Simulation summary

HSE06 predicts that the (11-20) face of F₆Mn₂Sn (P-31m, #162) (11.1 Å thick) has an electron affinity (EA) of 2.03 eV.

r2SCAN predicts that P on the As site in AgAs₂In₃S₂ (P-4m2, #115) (1/8 substitution) has a substitution energy E_sub of 0.00 eV.

HSE06 predicts that Ba₂IrO₄ (I4/mmm, #139) has a density of electronic states g(E) within roughly 0.4 eV on either side of the Fermi level of 0.369 states/eV per atom.

HSE06 predicts that the (110) face of NiRh₃ (Pmmm, #47) (6.5 Å thick) has a magnetization M of 1.16 μB/atom.

HSE06 predicts that the (100) face of Rh₅TiZn₂ (I4/mmm, #139) (5.9 Å thick) has an E_vac − EF of 4.78 eV.

HSE06 predicts that a (100) film of YbRu2Si2 (about 8 Å thick, with Fe for the outermost Ru) has an E_vac − EF of 3.80 eV.

r2SCAN predicts that the (0001) face of Ni₂Sn₃ (P6₃/mmc, #194) (12.4 Å thick) has an average nearest-neighbor distance of 2.566 Å, a film thickness t from the outermost nuclear positions of 10.45 Å and a minimum atomic pair distance r_min of 2.490 Å.

MS-PBEl gives HfZrMo2O10 (P-1) (remark: doubtful: it includes the strain energy of another functional's geometry) a formation energy of -2.51 eV per atom.

HSE03 predicts that the (10-10) face of Au₂Cu₃In (P-62m, #189) (17.0 Å thick) has a calculated Eg of 0.00 eV.

mBEEF gives neutral B on the P site (site 2 of 2) in B₂NP (R3m, #160) (32-atom supercell, elemental reference states) (remark: doubtful: it includes the strain energy of another functional's geometry) a formation enthalpy of 1.33 eV.

r2SCAN+rVV10 gives GeOSe₂Sr (P2₁2₁2₁, #19) an average electron effective mass of 0.35 m0.

r2SCAN+SOC gives Si on the Sn site in Rh₇Sn (Fm-3m, #225) (1/4 substitution) a substitution energy E_sub of -0.69 eV.

r2SCAN gives neutral Ga on the Ta site in Ga₂MnTa (P4/mmm, #123) (32-atom supercell, elemental reference states) a formation enthalpy of 0.98 eV.

PBEsol gives NbRhRuSc (F-43m, #216) an atomic volume of 15.7 Å³ per atom.

WC gives neutral Li on the Te site in a sheet of I₆Li₂Te (63 atoms/cell) an E_vac − EF of 6.18 eV.

Measurements on HFeO2 (Pmn21) find a volume of 8.19 Å³/atom (diffraction). r2SCAN predicts that ε-HFeO2 (Pmn21) has an atomic volume of 8.4 Å³ per atom.

r2SCAN+D3(BJ) gives 1T-S₂V (P-3m1, #164) a magnetization M of 0.33 μB/atom.

MS-PBEl predicts that AuCNi₃ (Pm-3m, #221) has a density of electronic states g(E) within roughly 0.4 eV on either side of the Fermi level of 0.912 states/eV per atom, a spin polarisation of the electronic states near the Fermi level of -13.53 % and a maximum local spin moment of 0.244 μ_B.

PBEsol gives LaAu2Zn2 (I4/mmm) a density of electronic states g(E) within roughly 0.4 eV on either side of the Fermi level of 0.549 states/eV per atom.

BEEF-vdW predicts that Cd substituting for Sn in Ti5Sn3 (P63/mcm) (1 in 12) (remark: doubtful: it includes the strain energy of another functional's geometry) has a substitution energy E_sub of 1.42 eV.

r2SCAN+SOC gives C₆Nb₂Si₃W (P3m1, #156) a density of electronic states g(E) within roughly 0.4 eV on either side of the Fermi level of 0.263 states/eV per atom.

HSE06 predicts that K substituting for Rb in RbCuO (I4/mmm) (1 in 12) has a calculated largest spacing between adjacent energy levels near the Fermi level of 2.758 eV and a calculated electronic gap between occupied and empty levels of 2.758 eV.

PBEsol predicts that neutral Ga on the Ni site in Ga₅NiU (P4/mmm, #123) (28 atoms/cell) (remark: not the ground state) has an average displacement of first-nearest-neighbor atoms away from the defect site of 0.107 Å and a max. displacement of host atoms of 0.109 Å.

SevenNet-0 (machine-learned potential) predicts that a neutral vacant Al site (site 1 of 5) in Al₅As₂PSb₂ (R3m, #160) (40-atom supercell, elemental reference states) has a formation enthalpy of 1.74 eV.

r2SCAN predicts that a slab cut parallel to the (010) plane of BCr₂ (around 7 angstroms thick, outermost chromium swapped out for manganese) (remark: doubtful) has an E_vac − EF of 4.12 eV.

LDA gives the (110) face of AgMgPdY (F-43m, #216) (21.6 Å thick) an E_vac − EF of 3.15 eV.

HSEsol predicts that the (11-20) face of CdHg₂S₄Zn (P3m1, #156) (6.1 Å thick) has an ionisation energy of 6.48 eV.

SevenNet-l3i5 (machine-learned potential) predicts that La2YSb3O8I2 (I4mm) has a formation energy of -2.23 eV per atom.

MS-B86bl gives the (010) surface of RhCoCuAl3 (Amm2) (4.1 Å film) (remark: doubtful: it includes the strain energy of another functional's geometry) a surface energy σ of 1.78 J/m2.

r2SCAN gives Ti substituting for Fe in KFeSe2 (C2/c) (1 in 8) an a of 7.400 Å, a unit-cell parameter b of 11.81 Å, a unit-cell edge length c of 5.687 Å, an average bond length at the dopant site (4 nearest neighbors) of 2.405 Å and a ΔV_atom/V_atom of 1.454 %.

M08-HX gives CrF₅ (Pbcm, #57) a calculated electronic gap between occupied and empty levels of 7.014 eV and a maximum local spin moment of 1.138 μ_B.

mBEEF predicts that a neutral vacant Te site (site 4 of 5) in CdHg₂Te₅Zn₂ (Cm, #8) (30-atom supercell, elemental reference states) (remark: doubtful: it includes the strain energy of another functional's geometry) has a formation enthalpy of 1.84 eV.